Calculated properties

GeSe [P6_3/mmc], under an applied pressure of 0.5 GPa / rMS-RPBEl / mean density of states in a window of roughly ±0.2 eV centred on EF: 0.146 states/eV per atom
LiZr3O6 [Cm] / PBEsol / V/N: 12.4 Å³/atom
η-AuSn4 [Ccce], +4.5% [100]/[010] shear strain / PBEsol / mean density of states in a window of roughly ±0.2 eV centred on EF: 0.432 states/eV per atom / shearing stress: 0.217 GPa
In4Al3P4Sb3 [R3m] / PET-OMAD-S (machine-learned potential) / frequency of the lowest Γ-point optical mode (negative values denote imaginary frequencies): 24.86 cm^-1
Ag2BiScSe4 [Amm2] / vdW-DF-cx / V/N: 26.8 Å³/atom
Ga2P2Se3Te3 [P2/m] / HSE06+D3(BJ) / formation enthalpy: -0.10 eV per atom
CoCu3 [Cmmm] / EAM (force field) / V/N: 11.6 Å³/atom
Li3MgIr4Zn4 [Cm] / WC (remark: doubtful: it includes the strain energy of another functional's geometry) / formation enthalpy: -0.17 eV per atom
Nb4Ru3PtSi8 [I-42m] / PET-OMat-S (machine-learned potential) / Voigt–Reuss–Hill shear modulus: 95.09 GPa / Young's modulus (Voigt–Reuss–Hill average): 237.5 GPa / elastic tensor component C11: 320.9 GPa / elastic tensor component C12: 53.98 GPa / elastic tensor component C13: 101.7 GPa / elastic tensor component C33: 262.9 GPa
Zr15Ru [Pm-3m] / PET-OMat-S (machine-learned potential) (remark: without LO-TO splitting) / highest-frequency Γ mode without LO–TO splitting: 182 cm^-1
IrSnTe [P2_1/c] / PBEsol / formation enthalpy: -0.38 eV per atom
Y2CoIr2Ni [C2/m] / MACE-MPA-0 (machine-learned potential) / Voigt–Reuss–Hill shear modulus: 54.75 GPa / Young's modulus (Voigt–Reuss–Hill average): 146.5 GPa / ν (Hill average): 0.338 / polycrystalline longitudinal sound velocity: 4.478 km/s / shear sound speed (polycrystalline): 2.217 km/s / θD from the mean sound velocity: 288.7 K
Ta4Nb7 [P-1], under an applied pressure of 12 GPa / SG4 / mean density of states in a window of roughly ±0.4 eV centred on EF: 1.351 states/eV per atom
beta-MnO2 [P4_2/mnm] / TASK / magnetization M: 0.00 μB/atom
Cd3BeS2Te2 [Pmm2] / PBEsol / frequency of the lowest Γ-point optical mode (negative values denote imaginary frequencies): 29.02 cm^-1
wurtzite ZnS [P6_3mc], +3.6% [1-100]/[11-20] shear strain / r2SCAN / effective mass of electrons: 0.20 m_e; vs measured: unstrained ZnS (P63mc): electron mass 0.28 m_e (experimental value quoted from Madelung's 1992 compilation)
TiZr2C2 [Immm] / PBEsol / calculated VBM–CBM gap: 0.00 eV
CdLa2MnO6 [R-3] / MACE-MPA-0 (machine-learned potential) / elastic tensor component C44: 16.91 GPa / ν (Hill average): 0.418 / polycrystalline longitudinal sound velocity: 4.852 km/s / shear sound speed (polycrystalline): 1.821 km/s / θD from the mean sound velocity: 259.4 K
C26H12Cl4GaTe14 [P2_1/m] / HSE06+D3(BJ) (remark: doubtful: the average over energy may be far from the value at the Fermi level itself, and can even change the other way) / mean density of states in a window of roughly ±0.4 eV centred on EF: 0.047 states/eV per atom
HgCdSTe [R3m], -2% biaxial strain in the (0001) plane / PBEsol / V/N: 29.0 Å³/atom
Sc3As2S [P-3m1] / MS1 / mean density of states in a window of roughly ±0.2 eV centred on EF: 0.289 states/eV per atom
Nb2MoAl [Fm-3m] / PBEsol / mean density of states in a window of roughly ±0.4 eV centred on EF: 0.881 states/eV per atom
MnNi5Al4 [P4/mmm] / PBEsol / volumetric mass density: 6.449 g/cc / mean nearest-neighbour distance: 2.477 angstrom / a: 2.866 angstrom / unit-cell edge length c: 14.30 angstrom / d_avg (Ni site to first-shell neighbours): 2.569 angstrom
MnH2 [I4/mmm], under an applied pressure of 15 GPa / MS-B86bl (remark: not the ground state) / V/N: 5.5 Å³/atom